Ga2AlBN4 [P3m1]; LDA; mean electron effective mass 0.34 electron masses
akimotoite (magnesium metasilicate) [R-3]; r2SCAN; lattice constant a 4.730 Å; lattice constant c 13.54 Å; density 3.813 g/cm³; mean distance to the nearest neighbour 1.810 Å; shortest distance from Si to its first shell of neighbours 1.764 Å; longest distance from Si to its first shell of neighbours 1.830 Å [lab value: a = 4.728, c = 13.558 Å (single crystal, single-crystal X-ray diffraction), density 3.8 g/cm³ (akimotoite)]
ordered Al0.25In0.75Se2 [Cm]; r2SCAN+D3(BJ); computed smallest direct gap 0.716 eV
Tl6WO12 [R-3], constrained to the Sc6WO12 lattice; PBEsol; lowest optical phonon at the zone centre (negative if imaginary) 70.00 cm⁻¹
SrSb2Sc2O7 [R32]; r2SCAN; volume 18.5 Å³ per atom
ScGa5N6 [Cm]; r2SCAN; formation energy -0.81 eV per atom
La2AuGe [Amm2]; PBEsol; density 8.549 g/cm³; mean distance to the nearest neighbour 2.995 Å; lattice constant a 4.434 Å; lattice constant b 4.283 Å; lattice constant c 11.20 Å; mean distance from the Au site to its 9 nearest neighbours 3.104 Å
CdHgZn2S4 [R3m]; TASK; hole mass (harmonic mean over directions) 0.497 m_e
Ba2AuO2Cl [R-3m]; PBEsol; lowest optical phonon at the zone centre (negative if imaginary) 42.49 cm⁻¹; mean electronic relative permittivity 3.787; mean lattice thermal conductivity at 300 K 2.484 W/(m K); lattice thermal conductivity across the c axis at 300 K 2.749 W/(m K); lattice thermal conductivity along the c axis at 300 K 1.954 W/(m K); mean lattice thermal conductivity at 300 K with a single isotope of each element 2.496 W/(m K)
LiMg2GaS4 [I-42m]; r2SCAN; hole mass (harmonic mean over directions) 0.754 m_e
CsRbLi2Mg2O4 [Cm]; r2SCAN+D3(BJ)-ATM (remark: doubtful); hole mass (harmonic mean over directions) 2.762 m_e
Heusler MnIr2Al [Fm-3m]; r2SCAN; density of states within about 0.2 eV of the Fermi level 0.562 states/eV per atom; mean Fermi velocity 3.367 10⁵ m/s; spin polarisation near the Fermi level 88.16 %; largest spin moment on one atom 3.704 μB